Calculated properties

lithium chromium vanadium sulfide Li2Cr3V2S8 [P-3m1, #164] by r²SCAN+rVV10 => total magnetic moment per atom 0.0 μ_B/atom
rubidium copper phosphide RbCu2P [R-3m, #166] by HSE => total magnetic moment per atom 0.0 μ_B/atom
TlPt2O3 [R-3m] by r²SCAN+rVV10 => total magnetic moment per atom 0.0 μ_B/atom
lithium tantalum fluoride LiTaF6 [R-3, #148] by r²SCAN => total magnetic moment per atom 0.0 μ_B/atom
indium fluoride InF3 [R-3c, #167] by GGA-PBE => total magnetic moment per atom 0.0 μ_B/atom
tin sulfide SnS2 [P63mc, #186] by GGA-PBE => total magnetic moment per atom 0.0 μ_B/atom
yttrium telluride Y2Te3 [R-3m, #166] by r²SCAN+rVV10 => total magnetic moment per atom 0.0 μ_B/atom
cesium mercury manganese chloride Cs2HgMnCl6 [Fm-3m, #225] by r²SCAN => total magnetic moment per atom 0.0 μ_B/atom
Nd-Tl compound NdTl [P4/mmm, #123] by GGA-PBE (remark: 4f moments left out) => total magnetic moment per atom 0.0 μ_B/atom
Ce-Co-Ga compound CeCo4Ga [P-6m2, #187] by r²SCAN => total magnetic moment per atom 0.8 μ_B/atom [observed: CeCo4Ga (alloy, P6/mmm): saturation moment per atom = 0.3667 μB (4 K, magnetisation to 9 T)]
sodium tin sulfide Na2SnS3 [Cc, #9] by r²SCAN => total magnetic moment per atom 0.0 μ_B/atom
monoclinic ZrO2 [P21/c] by GGA-PBEsol => total magnetic moment per atom 0.0 μ_B/atom
barium calcium selenide BaCaSe2 [R-3m, #166] by GGA-PBE => total magnetic moment per atom 0.0 μ_B/atom
BaCa2Te3 [Cmcm] by GGA-PBE => total magnetic moment per atom 0.0 μ_B/atom
manganese vanadium oxide MnVO4 [I41md, #109] by PBE+U => total magnetic moment per atom 0.7 μ_B/atom
cesium thorium bromide Cs2ThBr6 [Fm-3m, #225] by r²SCAN => total magnetic moment per atom 0.0 μ_B/atom
Th-In compound ThIn [Cmcm, #63] by r²SCAN (remark: the magnetic order is undecided) => total magnetic moment per atom 0.1 μ_B/atom
Ca-Au-In compound CaAuIn [P-62m, #189] by r²SCAN => total magnetic moment per atom 0.0 μ_B/atom
strontium manganese technetium oxide Sr2MnTcO6 [P4/mmm, #123] by r²SCAN+U => total magnetic moment per atom 0.0 μ_B/atom
thallium gold selenide TlAuSe2 [P21/c, #14] by r²SCAN+rVV10 => total magnetic moment per atom 0.0 μ_B/atom
Sc2FeRh5B2 [P4/mbm] by r²SCAN => total magnetic moment per atom 0.5 μ_B/atom [observed: saturation moment per atom = 0.33 μB (ordered Ti3Co5B2 type, maximum measured value)]
magnesium vanadium oxide Mg2VO3 [C2/m, #12] by r²SCAN+U => total magnetic moment per atom 0.0 μ_B/atom
Cr2TeO6 [P42/mnm, #136] by r²SCAN+rVV10 => total magnetic moment per atom 0.0 μ_B/atom
WMo2Se6 [Cmcm] by r²SCAN+D4 => total magnetic moment per atom 0.0 μ_B/atom
Be15B2C7 [R3m, #160] by r²SCAN => total magnetic moment per atom 0.0 μ_B/atom
cesium vanadium fluoride Cs3VF5 [P63/mcm, #193] by r²SCAN+U => total magnetic moment per atom 0.0 μ_B/atom
Zr5Sn3 [P63/mcm] by r²SCAN => total magnetic moment per atom 0.0 μ_B/atom
BiOF [P63mc] by r²SCAN => total magnetic moment per atom 0.0 μ_B/atom
Li4Ga3H12(BH4) [P2, #3] by r²SCAN => total magnetic moment per atom 0.0 μ_B/atom
BaCa2Bi2 [P-3m1] by r²SCAN => total magnetic moment per atom 0.0 μ_B/atom
Hf2TiIr5B2 [P4/mbm] by GGA-PBE => total magnetic moment per atom 0.0 μ_B/atom
tungsten iridium silicide WIrSi [Pnma, #62] by GGA-PBE => total magnetic moment per atom 0.0 μ_B/atom